[PBE+D3(BJ)] NaBaSrO6Cl (F-43m): average volume per atom = 12.5 Å³ per atom
[GGA-PBEsol] AlB₃P₄ (P4̄3m): average volume per atom = 13.7 Å³ per atom
[GGA-PBEsol] ScAlB2N4 (Pm): average volume per atom = 8.8 Å³ per atom
[SevenNet-l3i5 (machine-learned potential)] thallium antimony ditelluride (R3̄m): average volume per atom = 34.8 Å³ per atom [measured: volume 32.93 Å³/atom (diffraction)]